Computed values

At the PBEsol level, WAlO4 in Cmmm shows a V/N of 9.9 Å³ per atom. In the lab, WAlO4 (C2/m) shows a volume of 9.78 Å³/atom (diffraction).
According to HSE06, the (11-20) surface of IrB3 in P-6m2 (7.3 Å film) has a work function φ of 5.55 eV.
At the PBEsol level, C substituting for B in Sc2Rh5CuB2 in P4/mbm (1 in 8) shows a DOS within ~0.4 eV of E_F of 0.481 states/eV per atom.
According to r²SCAN, substitutional Mo on the Sb site (3-fold site) in monoclinic AsS₂Sb₂ in C2/m (sublattice concentration 1/12) has a net spin magnetic moment per cell of 3 μB and a maximum site-projected spin moment of 2.016 μB.